DFT results

Within GGA-PBEsol, Ti₄CrAlN₂ (P6̄m2) (+1% strain applied along the [0001] axis) is found to have a volume of 12.6 Å³ per atom.

Within rigid-ion Morse (force field), SrCaTi₂O₆ (P4/mmm) (under an applied pressure of 5 GPa) is found to have a volume of 11.4 Å³ per atom.

TaTiSi₂ (Pmc2₁) was studied in PET-OMat-S (machine-learned potential), where its volume equals 15.1 Å³ per atom.

Within DFT-LDA, CsTlHBr (P4mm) is found to have a volume of 32.8 Å³ per atom.

InAlN₂ (P3m1) was studied in PBE+rVV10L, where its volume equals 13.2 Å³ per atom.

Within GFN1-xTB (tight binding), B₃N₂P (Cm) is found to have a volume of 9.6 Å³ per atom.

Within GGA-PBEsol, cubic BaZrO₃ (at 8 GPa, starting from the Pm-3m structure) is found to have a volume of 14.1 Å³ per atom. In experiments on BaZrO3 (Pm-3m) at ambient pressure, the volume is 14.73 Å³/atom (diffraction).

Within GGA-PBE, CsCl-type TiRh is found to have a volume of 15.0 Å³ per atom. When TiRh (P4/mmm) is measured, the volume is 14.95 Å³/atom (diffraction).

Y2Ru2GeSi (Pmn21) (+1.5% uniaxial strain along [100]) was studied in PET-OMat-S (machine-learned potential), where its volume equals 18.5 Å³ per atom.

Within GGA-PBE, SrBaTi2O6 (P4/mmm) is found to have a volume of 12.7 Å³ per atom.

FeCo2NiAl8 (P4/mmm) (at 4 GPa) was studied in PET-MAD-S 1.6 (machine-learned potential), where its volume equals 14.3 Å³ per atom.

PtAu (P4/mmm) ((110) biaxial strain, ε = +0.5%) was studied in r2SCAN+rVV10, where its volume equals 16.3 Å³ per atom.

Within vdW-DF-cx, rock-salt VN (Fm-3m) is found to have a volume of 8.6 Å³ per atom. Measurements on it find a volume of 8.77 Å³/atom (diffraction).

Within PBE+D3(BJ), W₃MoS₈ (P6̄m2) ((0001) biaxial strain, ε = +2.25%) is found to have a volume of 18.0 Å³ per atom.

WSe₃ (P4/mbm) ((001) biaxial strain, ε = -0.75%) was studied in GFN1-xTB (tight binding) (remark: doubtful: it relaxed to a cell whose proportions differ from the given one's by over 8%), where its volume equals 32.7 Å³ per atom.

Within GGA-PBEsol, ZrW₂MoN₄ (P2/m) (+0.8% strain applied along the [100] axis) is found to have a volume of 10.4 Å³ per atom.

Within rigid-ion Morse (force field), Sc₂SnSiO₇ (Cm) (remark: doubtful: it relaxed to a cell whose proportions differ from the given one's by over 8%) is found to have a volume of 13.4 Å³ per atom.

Within PET-OMat-S (machine-learned potential), delafossite CuInO₂ ((0001) biaxial strain, ε = -3%) is found to have a volume of 13.7 Å³ per atom. Measurements on unstrained CuInO2 (R-3m) find a volume of 13.60 Å³/atom (diffraction).

Within PET-OMat-S (machine-learned potential), CrFePd₂P₂ (P6̄2m) is found to have a volume of 13.8 Å³ per atom.

Within r2SCAN meta-GGA, InGaAsSb (R3m) ((101̄0) biaxial strain, ε = +3%) is found to have a volume of 30.0 Å³ per atom.

Within PBE+D3(BJ), Sn₂S₂SeTe (P3m1) is found to have a volume of 25.1 Å³ per atom.

AsS (Fm3̄m) was studied in DFT-LDA, where its volume equals 18.0 Å³ per atom. Experiment gives AsS (P21/c) a volume of 25.09 Å³/atom (293 K, diffraction).

LaNi₃B₂ (P6/mmm) was studied in GGA-PBEsol, where its volume equals 11.5 Å³ per atom.

Within SevenNet-0 (machine-learned potential), rutile HfO₂ is found to have a volume of 12.7 Å³ per atom. Experiment gives HfO2 (P21/c) a volume of 11.53 Å³/atom (diffraction).

Zn₃S₂Se (P3m1) ((112̄0) biaxial strain, ε = +1.2%) was studied in Stillinger-Weber (force field), where its volume equals 21.1 Å³ per atom.

Mo4Se5S3 (Cm) was studied in r2SCAN+D3(BJ), where its volume equals 19.5 Å³ per atom.

Within PET-OMat-S (machine-learned potential), Ba5Bi3 (P63/mcm) (-1% uniaxial strain along [1-100]) is found to have a volume of 46.4 Å³ per atom.

Within WC, LuScO₃ (P3m1) is found to have a volume of 11.7 Å³ per atom.

rocksalt PbSe ((001) biaxial strain, ε = +1.6%) was studied in r2SCAN meta-GGA, where its volume equals 30.3 Å³ per atom. Measurements on unstrained PbSe (Fm-3m) find a volume of 28.67 Å³/atom (298 K, diffraction).

Within GGA-PBEsol, Zr₃Si₃P₈ (P6̄) is found to have a volume of 18.7 Å³ per atom.

Within EAM (force field), TiMoCo₆ (P4/mmm) is found to have a volume of 12.5 Å³ per atom.

HfSnS₄ (P4̄m2) was studied in PET-OMat-S (machine-learned potential), where its volume equals 21.9 Å³ per atom.